Comparing methods with experiment: volume

Yb4Si2O7S3 (I41/amd)
- calculated, r2SCAN: 14.31 Å³/atom
- expt.: 13.87 Å³/atom (diffraction)

TaC10N2H10Cl4 (C2/m)
- calculated, r2SCAN+rVV10: 12.02 Å³/atom
- expt.: 12.64 Å³/atom (295 K, diffraction)

BiCdSe2I (C2/m)
- calculated, vdW-DF3-opt2: 29.14 Å³/atom
- calculated, optB86b-vdW: 29.19 Å³/atom
- calculated, r2SCAN+rVV10: 29.12 Å³/atom
- expt.: 29.18 Å³/atom (293 K, diffraction)

Tm4Zn5Ge6 (Cmc21)
- calculated, r2SCAN: 19.21 Å³/atom
- expt.: 19.42 Å³/atom (diffraction)

NaBi3V2O10 (P1)
- calculated, r2SCAN: 15.03 Å³/atom
- expt.: 14.93 Å³/atom (diffraction)

NaSn(C2O4)F·H2O (P-1)
- calculated, r2SCAN+rVV10: 12.08 Å³/atom
- expt.: 12.86 Å³/atom (300 K, diffraction)

Sr3MgGeN4 (Pnna)
- calculated, HSE06: 16.32 Å³/atom
- calculated, r2SCAN: 16.38 Å³/atom
- expt.: 16.37 Å³/atom (diffraction)

La2CCl (R-3m)
- calculated, r2SCAN: 23.68 Å³/atom
- calculated, BEEF-vdW: 24 Å³/atom
- calculated, PBE: 23.78 Å³/atom
- calculated, HSE06: 23.56 Å³/atom
- calculated, HSE03+SOC: 23.58 Å³/atom
- calculated, MACE-MPA-0 (machine-learned potential): 23.69 Å³/atom
- calculated, PBEsol: 22.66 Å³/atom
- calculated, the RPA on the volume (on r2SCAN's orbitals): 23.27 Å³/atom
- expt.: 23.54 Å³/atom (diffraction)